Simulation summary

r2SCAN predicts that SnPtSc (P63mc) has a V/N of 20.2 Å3/atom. In the lab, SnPtSc (P-62c) shows a volume of 19.13 Å³/atom (diffraction).
PBEsol predicts that Al10Co2NbTi (I4/mmm) has a V/N of 15.0 Å3/atom.
MACE-MPA-0 (machine-learned potential) predicts that Cd5HgTe6 (C2) has a V/N of 36.8 Å3/atom.
PET-OMAD-S+D3(BJ) (machine-learned potential) predicts that Bi4Li4SeS3 (Cm) has a V/N of 22.3 Å3/atom.